First-principles data

Compound; Symmetry; Case; Theory; Remark; Result; measured
CuNi6W; P4/mmm; -; EAM (force field); without LO-TO splitting; highest zone-center phonon 310 cm⁻¹; -
Al2Pt5U; I4/mmm; -; MACE-MPA-0 (machine-learned potential); -; "shear modulus (Hill average) 40.30 GPa; Young's modulus (Hill average) 113.0 GPa; elastic constant C11 257.0 GPa; elastic constant C12 152.6 GPa; elastic constant C13 170.7 GPa; elastic constant C33 237.2 GPa"; -
BaO6PbTe; P312; -; PBEsol; -; "lowest optical phonon at the zone centre (negative if imaginary) 87.52 cm⁻¹; mean electronic relative permittivity 3.926; long-wavelength refractive index (mean over directions) 1.981"; -
In4GaAlN6; P3; +3% shear strain between [11-20] and [1-100]; HSE06@PBE; -; theoretical band gap 1.35 eV; -
rock-salt SY; -; -; r2SCAN+SOC; -; volume 21.1 Å³ per atom; volume 20.65 Å³/atom (diffraction)
O2Pr2S; P-3m1; (11-20) biaxial strain, ε = +1.5%; r2SCAN; -; largest spin moment on one atom 1.836 μB; -
Bi2O8PdPt; P2/m; fixed NiPtBi2O8 cell; PBEsol; doubtful: the average over energy may be far from the value at the Fermi level itself, and can even change the other way; density of states within about 0.4 eV of the Fermi level 0.365 states/eV per atom; -
monoclinic Ba2BiO6Ta; -; uniaxial strain ∥ [001]: -0.75%; TASK; -; median energy of the optical transitions 8.317 eV; -